First-principles data

Calculations on Heusler Fe₂VSn with RPBE yield a formation energy of 0.00 eV/atom.

Measurements on GaV4S8 (F-43m) find a volume of 17.34 Å³/atom (diffraction). Calculations on GaV4S8 (F-43m) with DFT (LDA) yield an atomic volume of 16.1 A^3/atom.

Experimentally, Cd (P63/mmc) has a C33 of 51.3 GPa (hexagonal, single crystal, 293 K, isothermal), a C44 of 20 GPa (hexagonal, single crystal, 298 K, adiabatic) and a C66 of 38 GPa (single crystal). With rev-vdW-DF2, we obtain for hcp Cd (P63/mmc) an elastic tensor component C33 of 47.7 GPa, an elastic tensor component C44 of 12.9 GPa and an elastic tensor component C66 of 21.1 GPa.

With optB88-vdW, we obtain for Li2Pd3B (P4332) a formation energy of -0.46 eV/atom.